formula  space group  system  theory  calculated electronic band gap [eV]  lab value
Ag2WO4  Fd-3m, cubic  on the lattice of Na2WO4  LDA+U  1.40  unstrained Ag2WO4 (Fd-3m): band gap 3.21 eV (powder, diffuse reflectance)
Rb2LiBiCl6  P4/mmm  -  HSE06@PBE  2.18  -
MgZnO2  P4/mmm  -1.5% uniaxial strain along [110]  revPBE  1.70  Mg0.5Zn0.5O (alloy): band gap 4.5 eV (film, metastable solid solution)
MgSnS2  P4/nmm  at 4 GPa  LDA  0.38  -